Compound, Space group, System, Functional, Remark, Result, expt.
CuSc4AlTe8, "P-42m, no. 111", lattice fixed to that of CuIn4AlTe8, HSEsol, -, theoretical band gap 1.65 eV, -
L12 Cu3Al, -, -, rSCAN, -, average DOS within approximately ±0.2 eV of the Fermi level 0.283 states/eV per atom; mean Fermi speed 11.11 10⁵ m/s, -
SiTe, Cmc21, -1% biaxial strain in the (010) plane, PET-OMAD-S+D3(BJ) (machine-learned potential), doubtful: it relaxed to a cell whose proportions differ from the given one's by over 8%, strain energy per atom 1.209 meV/atom; average in-plane stress (tensile positive) -0.773 GPa, -
ordered BaS0.25Se0.75, "Cmmm, no. 65", -, r2SCAN+SOC, -, ΔHf -2.40 eV atom⁻¹, -
KAgZrF6, P312, -, r2SCAN+rVV10, -, electron band mass 0.71 m₀, -
PtNi, "R-3m, no. 166", lattice fixed to that of CuNi, optB86b-vdW, -, magnetization M 0.38 Bohr magnetons per atom, "unstrained Ni0.5Pt0.5 (alloy, Fm-3m): saturation moment per atom = 0.22 μB (average moment per atom)"
RhPtGe, "F-43m, no. 216", -, r2SCAN+SOC, -, average DOS within approximately ±0.2 eV of the Fermi level 0.354 states/eV per atom, -
MgY3O, "Pm-3m, no. 221", lattice fixed to that of MgSc3O, r²SCAN, without LO-TO splitting, ω_max(Γ) 554 cm^-1, -
LiBaP, "P-6m2, no. 187", -, PBEsol, -, mean atomic volume 24.4 Å3/atom, -
Mg2PtZn, "P6_3/mmc, no. 194", -, r2SCAN-L, -, ΔHf -0.55 eV atom⁻¹, -
B2CTe, I-42d, -, HLE16, -, hole effective mass (harmonic mean over directions) 0.426 m₀, -
LiSbTe2, R-3m, -, r²SCAN, without LO-TO splitting, ω_max(Γ) 206 cm^-1, -